## Ga3As2Sb (space group P3m1), +1% biaxial strain in the (0001) plane
PBEsol+D3(BJ) results
theoretical Eg: 0.00 eV

## La4Se3 (space group R-3m)
PET-OMat-S (machine-learned potential) results
lowest optical phonon frequency at Γ (imaginary shown as negative): 46.71 cm^-1

## Mg5ZnO6 (space group P31m)
PBEsol results
mean atomic volume: 11.9 Å3/atom

## NiMo2 (space group I4/mmm)
PET-OMat-S (machine-learned potential) results
mean atomic volume: 14.3 Å3/atom

## Cr2MoO9 (space group Cmmm)
PBE results
formation enthalpy: -1.40 eV atom⁻¹

## PdAuSn8 (space group C222)
PBEsol results
lowest optical phonon frequency at Γ (imaginary shown as negative): 37.88 cm^-1

## HfFe6Si6 (space group P6/mmm)
PBEsol results
remark: not the ground state
theoretical Eg: 0.00 eV

## MgCd2ZnO4 (space group Pm), +1.2% biaxial strain in the (001) plane
LAK results
theoretical Eg: 1.16 eV

## cubic cadmium peroxide
PBEsol results
total (electronic + ionic) dielectric constant: 9.8

## Zn4SSe2Te (space group Aem2)
RPBE results
remark: doubtful: it includes the strain energy of another functional's geometry
energy per atom referenced to the I-4 atomic arrangement: 1.033 meV atom⁻¹

## wurtzite indium antimonide, +2.4% uniaxial strain along [1-100], other dimensions held
PBE results
lowest optical phonon frequency at Γ (imaginary shown as negative): 31.48 cm^-1

## BaPbZr2O6 (space group Amm2), -2% biaxial strain in the (100) plane
GLLB-SC results
average electron effective mass: 0.80 mₑ

## rocksalt silver chloride, -1.5% uniaxial strain along [001]
r2SCAN results
remark: without LO-TO splitting
highest phonon wavenumber at q = 0 (without LO–TO splitting): 135 cm^-1
lab value: unstrained AgCl (Fm-3m): highest zone-centre phonon 105 cm⁻¹ (290 K, far-infrared reflection)

## Ba2TiZrO6 (space group P4/mmm), +2% uniaxial strain along [100]
r2SCAN results
E_strained − E_unstrained: 4.559 meV atom⁻¹
uniaxial stress (tension positive): 5.261 GPa

## cubic strontium hafnate
r2SCAN results
mean atomic volume: 13.8 Å3/atom

## wurtzite beryllium sulfide
SevenNet-0 (machine-learned potential) results
mean atomic volume: 14.5 Å3/atom

## Al3P2As (space group P3m1)
LDA results
mean atomic volume: 20.9 Å3/atom

## Cs2HgBiF6 (space group Fm-3m)
PET-MAD-S 1.6 (machine-learned potential) results
formation enthalpy: -2.43 eV atom⁻¹

## Sn3ZrS4Se4 (space group P-3m1)
vdW-DF results
mean atomic volume: 27.6 Å3/atom

## TaWSe8 (space group P422)
PBE results
C33: 137.2 GPa
C44: 19.64 GPa

## chalcopyrite copper gallium diselenide
r2SCAN results
theoretical Eg: 0.52 eV
lab value: band gap 1.68 eV (chalcopyrite)

## WMoSSe3 (space group Cm), +3.6% shear strain between [010] and [100]
PBE+D3(BJ) results
E_strained − E_unstrained: 2.033 meV atom⁻¹
τ: 0.937 GPa

## TaPt2S6 (space group C2/m)
rev-vdW-DF2 results
mean atomic volume: 19.3 Å3/atom

## Sn3Ge3N8 (space group R3)
PBEsol results
remark: doubtful
hole effective mass (harmonic mean over directions): 1.644 mₑ